When Li3Cr2MoO6 [C2/m] is calculated with r2SCAN, the V/N is 9 Å^3/atom.

When lithium lanthanum manganese antimonide (LiLa<sub>3</sub>MnSb<sub>4</sub>) [No. 24] is calculated with r2SCAN, the maximum magnetic moment on an individual atom is 4.07 Bohr magnetons, the saturation magnetization is 0.00 T and the FM stabilisation energy against the most favourable competing order is -11 meV per magnetic atom.

When ThPtIn2 [Cmcm] is calculated with r2SCAN, the V/N is 23 Å^3/atom.

We ran r2SCAN on cesium lithium arsenide (Cs<sub>2</sub>LiAs) [No. 63] and found that its net spin moment is 0.0 μ_B/atom.

When Bi2O3 [Pbcn] is calculated with PBEsol, the formation energy from the elements is -1.2 eV per atom. In the lab, Bi2O3 (monoclinic, P21/c) shows a formation enthalpy of -574 kJ/mol (298 K).

We ran PBE on Ba<sub>2</sub>AgIO<sub>6</sub> [No. 225] and found that its formation energy from the elements is -1.4 eV per atom.

We ran r2SCAN+rVV10 on V<sub>2</sub>OCl<sub>2</sub> [No. 139] and found that its maximum magnetic moment on an individual atom is 1.96 Bohr magnetons, its saturation magnetization is 0.00 T and its FM stabilisation energy against the most favourable competing order is -348.8 meV per magnetic atom.

When β-CoCsO<sub>2</sub> is calculated with r2SCAN, the net spin moment is 0.0 μ_B/atom.

When BePO2F3 [Ima2] is calculated with an optimally tuned hybrid (PBE-based), the calculated E<sub>g</sub>^dir − E<sub>g</sub> (optimally tuned hybrid) is 0.16 eV, the optimally tuned α<sub>SR</sub> is 41.8 % and the spread of the Wannier function used for tuning is 0.79 Å².

When LiBH<sub>4</sub> [No. 9] is calculated with r2SCAN, the net spin moment is 0.0 μ_B/atom.

When ZrReSi [P-62m] is calculated with r2SCAN, the net spin moment is 0.0 μ_B/atom.

When Y(OH)F2·H2O [Pnma] is calculated with r2SCAN+rVV10, the V/N is 9 Å^3/atom.

When zirconium nickel germanide (ZrNiGe) [No. 186] is calculated with PBE, the formation energy from the elements is -0.8 eV per atom.

We ran HSE06+D3 on KLiPbO2 [Cm] and found that its net spin moment is 0.0 μ_B/atom.

When calcium platinum boride (Ca<sub>5</sub>Pt<sub>9</sub>B<sub>2</sub>) [No. 166] is calculated with PBE, the formation energy from the elements is -0.8 eV per atom.

When cesium aluminum molybdenum oxide (CsAlMo<sub>2</sub>O<sub>8</sub>) [No. 147] is calculated with r2SCAN, the mass per unit volume is 3.75 g/cm³, the energy above the lowest-energy combination of other phases is -23 meV/atom and the E<sub>coh</sub> is 5.64 eV per atom.

We ran r2SCAN on LiGaH4 [I41/amd] and found that its Debye average elastic wave velocity (v<sub>m</sub>) is 2.43 km s⁻¹, its highest acoustic velocity v<sub>max</sub> over all propagation directions is 5.26 km s⁻¹, its minimum sound velocity over all directions is 1.53 km s⁻¹, its characteristic acoustic impedance of the polycrystalline material is 8.6 MRayl and its Cahill minimum thermal conductivity κ<sub>min</sub> at 300 K is 0.91 W/m·K.

When copper molybdenum selenide (CuMoSe<sub>2</sub>) [No. 8] is calculated with r2SCAN, the mass per unit volume is 7.07 g/cm³, the energy above the lowest-energy combination of other phases is 202 meV/atom and the E<sub>coh</sub> is 4.00 eV per atom.

When ScWC2 [P63/mmc] is calculated with r2SCAN, the lowest optical phonon frequency ω<sub>opt</sub>(Γ) is 75 1/cm and the maximum phonon frequency ω<sub>max</sub> at the Gamma point (no NAC) is 716 1/cm.

When FeSO<sub>4</sub> [No. 82] is calculated with r2SCAN+U, the maximum magnetic moment on an individual atom is 3.37 Bohr magnetons, the saturation magnetization is 0.00 T and the FM stabilisation energy against the most favourable competing order is -3 meV per magnetic atom. In the lab, FeSO4 (CrVO4 type, Cmcm) shows an ordered moment of 4.1 μB (for Fe).

We ran r2SCAN on YbNi4P2 [P42/mnm] and found that its calculated E<sub>g</sub> is 0.0 eV. Measurements on it find a band gap of 0 eV (a metal, no gap).

We ran PBE on Mn3NiPd2 [P4/mmm] and found that its mass per unit volume is 8.81 g/cm³, its energy above the lowest-energy combination of other phases is 27 meV/atom, its E<sub>coh</sub> is 4.20 eV per atom and its DOS at the Fermi level is 0.18 per eV per atom.

When Sc3AuO [Pm-3m] is calculated with PBE, the mass per unit volume is 6.89 g/cm³, the E<sub>coh</sub> is 5.31 eV per atom and the DOS at the Fermi level is 0.80 per eV per atom.

When Gd<sub>2</sub>CS [No. 194] is calculated with PBE, the V/N is 20 Å^3/atom.

We ran PBE on Pb<sub>5</sub>S<sub>2</sub>I<sub>6</sub> [No. 12] and found that its mass per unit volume is 6.09 g/cm³, its energy above the lowest-energy combination of other phases is 23 meV/atom and its E<sub>coh</sub> is 2.82 eV per atom. Experimentally, it has a density of 6.743 g/cm³ (monoclinic, calculated from measured lattice parameters, X-ray diffraction).

We ran r2SCAN+rVV10 on Pb<sub>6</sub>Tl<sub>2</sub>Sb<sub>4</sub>Te<sub>7</sub> [No. 166] (spin-paired calculation) and found that its mass per unit volume is 7.95 g/cm³, its E<sub>coh</sub> is 3.08 eV per atom and its DOS at the Fermi level is 0.02 per eV per atom.

When nickel manganese chromium oxide (NiMnCr<sub>2</sub>O<sub>6</sub>) [No. 146] is calculated with r2SCAN, the calculated smallest direct gap is 1.35 eV.

When BiLa<sub>4</sub>O<sub>4</sub>I [No. 123] is calculated with r2SCAN+rVV10, the V/N is 23 Å^3/atom.

When U<sub>2</sub>N<sub>2</sub>Se [No. 164] is calculated with r2SCAN, the mass per unit volume is 10.81 g/cm³, the energy above the lowest-energy combination of other phases is -135 meV/atom, the E<sub>coh</sub> is 6.42 eV per atom and the DOS at the Fermi level is 0.78 per eV per atom.

We ran PBE on tetragonal BiOBr [P4/nmm] and found that its net spin moment is 0.0 μ_B/atom.

When copper iron palladium oxide (Cu<sub>3</sub>FePdO<sub>8</sub>) [No. 166] is calculated with r2SCAN, the formation energy from the elements is -0.6 eV per atom.

When AgPS [No. 82] is calculated with r2SCANh, the net spin moment is 0.0 μ_B/atom.